Calculations on monoclinic Y2RuO6 (P2_1/c) with DFT (r2SCAN) (remark: without LO-TO splitting) yield a highest optical phonon frequency at Γ of 709 1/cm. Calculations on Er2Mg2Ru (I4/mmm) with DFT (r2SCAN) (remark: without LO-TO splitting) yield a highest optical phonon frequency at Γ of 235 1/cm. With DFT (r2SCAN), we obtain for monoclinic BaCr4S7 (P2_1/c) (remark: without LO-TO splitting) a highest optical phonon frequency at Γ of 393 1/cm. Calculations on Cs4KLiFe2F12 (R-3m) with r2SCAN+U (remark: without LO-TO splitting) yield a highest optical phonon frequency at Γ of 565 1/cm. With DFT (r2SCAN), we obtain for monoclinic MgSn(SO4)2 (C2/m) (remark: has imaginary modes; without LO-TO splitting) a highest optical phonon frequency at Γ of 1258 1/cm. Calculations on orthorhombic Sr2ZnAsP (Cmc2_1) with r2SCAN+rVV10 (remark: without LO-TO splitting) yield a highest optical phonon frequency at Γ of 266 1/cm. With r2SCAN+U, we obtain for tetragonal CeSF (P4/nmm) (remark: without LO-TO splitting) a highest optical phonon frequency at Γ of 343 1/cm. With r2SCAN+U, we obtain for orthorhombic FeV2O5 (Cmcm) (remark: has imaginary modes; without LO-TO splitting) a highest optical phonon frequency at Γ of 733 1/cm. Measurements on Gd2O3 (Ia-3) find a highest zone-centre phonon of 569 cm⁻¹ (powder, Raman). With DFT (r2SCAN), we obtain for cubic Gd2O3 (Ia-3) (remark: without LO-TO splitting) a highest optical phonon frequency at Γ of 567 1/cm. Calculations on hexagonal V3GaC2 (P6_3/mmc) with DFT (r2SCAN) (remark: without LO-TO splitting) yield a highest optical phonon frequency at Γ of 701 1/cm. Calculations on monoclinic In3HfF7 (Cm) with r2SCAN+rVV10 (remark: has imaginary modes; without LO-TO splitting) yield a highest optical phonon frequency at Γ of 586 1/cm. With DFT (r2SCAN), we obtain for tetragonal CaMg6ZnO8 (P4/mmm) (remark: without LO-TO splitting) a highest optical phonon frequency at Γ of 643 1/cm. Calculations on orthorhombic BaAu2P4 (Fddd) with DFT (r2SCAN) (remark: without LO-TO splitting) yield a highest optical phonon frequency at Γ of 454 1/cm. Calculations on MoSi2-type FeAl2 with DFT (r2SCAN) (remark: without LO-TO splitting) yield a highest optical phonon frequency at Γ of 471 1/cm. Calculations on orthorhombic SrCaZnAsP (Cmc2_1) with DFT (r2SCAN) (remark: without LO-TO splitting) yield a highest optical phonon frequency at Γ of 279 1/cm. With r2SCAN+rVV10, we obtain for tetragonal Tl2HgSnSe4 (I-42m) (remark: without LO-TO splitting) a highest optical phonon frequency at Γ of 237 1/cm. With r2SCAN+rVV10, we obtain for monoclinic HgC4N2H4Cl2 (C2/m) (remark: without LO-TO splitting) a highest optical phonon frequency at Γ of 3188 1/cm. With DFT (r2SCAN), we obtain for orthorhombic PdAs2O6 (Pmna) (remark: without LO-TO splitting) a highest optical phonon frequency at Γ of 900 1/cm. With r2SCAN+U, we obtain for FeB2O4 (P-1) (remark: without LO-TO splitting) a highest optical phonon frequency at Γ of 1126 1/cm. Measurements on GeSe (gamma, hexagonal layered, P63mc) find a highest zone-centre phonon of 269 cm⁻¹ (Raman spectroscopy). Calculations on α-GeSe with r2SCAN+rVV10 (remark: without LO-TO splitting) yield a highest optical phonon frequency at Γ of 235 1/cm. In the lab, GaS (hexagonal layered, P63/mmc) shows a highest zone-centre phonon of 360 cm⁻¹ (300 K, Raman spectroscopy). With r2SCAN+rVV10, we obtain for hexagonal GaS (P-6m2) (remark: without LO-TO splitting) a highest optical phonon frequency at Γ of 366 1/cm. Calculations on orthorhombic MgCoSnO4 (Imma) with r2SCAN+U (remark: without LO-TO splitting) yield a highest optical phonon frequency at Γ of 647 1/cm. Calculations on monoclinic Sn5Se5S (C2/m) with r2SCAN+rVV10 (remark: has imaginary modes; without LO-TO splitting) yield a highest optical phonon frequency at Γ of 156 1/cm. With r2SCAN+U, we obtain for MgFeGa4O8 (Cm) (remark: without LO-TO splitting) a highest optical phonon frequency at Γ of 704 1/cm.